Task: estimate the HSE06+D3 result for HgI (space group I4/mmm) (at 2 GPa).
Answer: change in volume -11.63 %

Q: What does r²SCAN give for Pb7S2Se2Te3 (space group R-3m)?
A: The formation energy is -0.59 eV/atom.

Q: What does BEEF-vdW give for Pd2Ni2GeSi (space group P4mm)?
A: The volume is 13.6 Å³/atom.

Q: What does LDA give for RuCu3Al5 (space group I-4m2) (+1.2% uniaxial strain along [100])?
A: The density of states within about 0.2 eV of the Fermi level is 0.469 states/eV per atom.

Q: What does HSE give for SnZn4Se5 (space group I4/mmm) (at 15 GPa)?
A: The calculated band gap is 0.00 eV.

Q: What does r²SCAN+D3(BJ) give for Ga2TeSe (space group P-3m1)?
A: The hole mass (harmonic mean over directions) is 0.260 m_e.

Task: estimate the HSE result for ZnTe (space group Pnma) (at 2 GPa).
Answer: calculated band gap 1.79 eV
When ZnTe (cubic, F-43m) at ambient pressure is measured, the band gap is 2.25 eV (300 K).

Task: estimate the HSE result for W5TiNi2 (space group P-4m2).
Answer: formation energy 0.19 eV/atom

Task: estimate the vdW-DF2 result for C15H15N3O2 (space group P-1) (at 4 GPa).
Answer: volume 8.0 Å³/atom
Experimentally, C15H15N3O2 (P-1) at ambient pressure has a volume of 9.46 Å³/atom (120 K, diffraction).

Task: estimate the HSE result for Nb2MoNi (space group Fm-3m) (on the lattice of Nb2MoRu) (remark: doubtful: the cells may be in different spin or electronic states, so their differences needn't come from the stated change).
Answer: net magnetic moment 0.47 μB/atom

Task: estimate the r²SCAN result for PbZnTe2 (space group P4/mmm).
Answer: density 7.391 g/cm³, mean distance to the nearest neighbour 3.075 Å, lattice constant a 4.391 Å, lattice constant c 6.150 Å and mean distance from the Te site to its 6 nearest neighbours 3.095 Å

Task: estimate the GGA-PBEsol result for MgCdZn2O4 (space group P3m1).
Answer: hole mass (harmonic mean over directions) 0.605 m_e

Q: What does optB88-vdW give for Cs2SeI6 (space group Fm-3m)?
A: The bulk modulus is 14 GPa.

Task: estimate the Stillinger-Weber (force field) result for Hg2Zn5Se7 (space group I-4m2).
Answer: shear modulus (Hill average) 24.42 GPa, Young's modulus (Hill average) 64.57 GPa, elastic constant C11 101.1 GPa, elastic constant C12 37.34 GPa, elastic constant C13 45.69 GPa and elastic constant C33 84.91 GPa

Q: What does r²SCAN give for MnCoN2 (space group I-42d)?
A: The density is 6.246 g/cm³, the mean distance to the nearest neighbour is 1.817 Å, the lattice constant a is 4.218 Å, the lattice constant c is 8.479 Å and the mean distance from the Co site to its 4 nearest neighbours is 1.857 Å.

Task: estimate the N12-SX result for AuSnBi (space group I4mm) (on the lattice of AgSnBi).
Answer: calculated band gap 0.00 eV

Q: What does PET-OMAD-S (machine-learned potential) give for Rb2SnClBr5 (space group I4mm) (remark: without LO-TO splitting)?
A: The highest zone-center phonon frequency is 274 cm-1.

Task: estimate the GGA-PBEsol result for Y2Cu2In (space group P4/mbm).
Answer: formation energy -0.41 eV/atom

Task: estimate the GLLB-SC result for I2Br (space group C2) (-1% uniaxial strain along [100]).
Answer: mean electron effective mass 0.87 m_e

Task: estimate the LDA result for NbSn4S6Se4 (space group P3m1) (+3.6% shear strain between [11-20] and [1-100]).
Answer: calculated band gap 0.00 eV

Q: What does PBEsol0 give for In3GaAl2As5P (space group Cm)?
A: The calculated smallest direct gap is 1.828 eV and the median energy of the optical transitions is 5.143 eV.

Task: estimate the PBEsol+DMFT result for Ti2ZrMoSe8 (space group C2/m) (+1.5% biaxial strain in the (100) plane).
Answer: largest lasting moment of a d shell in the paramagnet 1.384 μB and largest instantaneous moment of a d shell 2.191 μB

Q: What does HSE give for Zr3VIn2C2 (space group P3m1)?
A: The calculated band gap is 0.00 eV.

Q: What does r²SCAN give for PbGa2 (space group I4/mmm)?
A: The bulk modulus is 48 GPa.